First-principles data

Within SG4, monoclinic Bi2Ge2O7 [C2/m] is found to have an average volume per atom of 14.9 Å³ per atom.
NbCo2Ni [R-3m] was studied in r2SCAN (remark: doubtful), where its average volume per atom equals 11.9 Å³ per atom.
Within PBEsol, orthorhombic SnPdLa [Pnma] is found to have an average volume per atom of 23.6 Å³ per atom.
Fe3Ni4Pd [Cmmm] was studied in PBEsol, where its average volume per atom equals 11.3 Å³ per atom.
orthorhombic Sn3ZrO8 [Immm] was studied in rigid-ion Morse (force field), where its average volume per atom equals 12.2 Å³ per atom.
Cd3Se2Te [Cc] was studied in bond-order (force field), where its average volume per atom equals 29.5 Å³ per atom.
Within PBEsol, MoWCrPdN [Pmmm] is found to have an average volume per atom of 12.6 Å³ per atom.
Within r2SCAN, monoclinic Mg2Sr2BaAs4 [C2/m] is found to have an average volume per atom of 27.7 Å³ per atom.
rhombohedral KCsO8Br2 [R-3m] was studied in SevenNet-l3i5 (machine-learned potential), where its average volume per atom equals 20.3 Å³ per atom.
Within r2SCAN, monoclinic Hg2Sn4Se3Te3 [Pm] is found to have an average volume per atom of 31.3 Å³ per atom.
Within r²SCAN+D3(BJ), Y2SnS [I41/amd] is found to have an average volume per atom of 25.6 Å³ per atom.
orthorhombic V16ON [Cmmm] was studied in PBEsol, where its average volume per atom equals 12.1 Å³ per atom.
Cu2GeTe3 [Imm2] was studied in r2SCAN, where its average volume per atom equals 26.8 Å³ per atom.
tetragonal Pb2Ru [P4_2/mnm] was studied in SOGGA, where its average volume per atom equals 25.2 Å³ per atom.
CaMnFeC2 [Fdd2] was studied in PET-OMat-S (machine-learned potential), where its average volume per atom equals 11.4 Å³ per atom.
Within r²SCAN+rVV10, monoclinic SrGe2I6 [C2/m] is found to have an average volume per atom of 39.2 Å³ per atom.
monoclinic Ga3InAl2As2Sb4 [C2] was studied in PBEsol, where its average volume per atom equals 22.0 Å³ per atom.
Within r2SCAN, wurtzite CdS [P63mc] is found to have an average volume per atom of 25.5 Å³ per atom. Experimentally, CdS (P63mc) has a volume of 25.12 Å³/atom (diffraction).
Within PBEsol, Ir4CuAl3 [Fmmm] is found to have an average volume per atom of 13.2 Å³ per atom.
Within r2SCAN, cubic SnSiC4N8 [P-43m] is found to have an average volume per atom of 24.2 Å³ per atom.
Within HSE06, monoclinic MoV4Ta5 [Cm] is found to have an average volume per atom of 15.8 Å³ per atom.
Within r2SCAN, orthorhombic Cu2SiSSe2 [Cmc2_1] is found to have an average volume per atom of 19.5 Å³ per atom.
orthorhombic In4Be2SiGeN8 [Amm2] was studied in PBEsol, where its average volume per atom equals 11.9 Å³ per atom.
Within PET-OMAD-S (machine-learned potential), orthorhombic BiLaTe [Pnma] is found to have an average volume per atom of 32.0 Å³ per atom.